## BF3 in Cmc21
r2SCAN+rVV10 results
mean atomic volume: 12 Å³/atom
measured: BF3 (P-1): volume 14.54 Å³/atom (diffraction)

## monoclinic oxygen monofluoride (OF) in #5
rev-vdW-DF2 results
mean atomic volume: 16 Å³/atom

## triclinic O10Po2Ti3 in #2
HSE06 results
mean atomic volume: 12 Å³/atom

## orthorhombic HgTe2Zn in #33
HSE06 results
mean atomic volume: 32 Å³/atom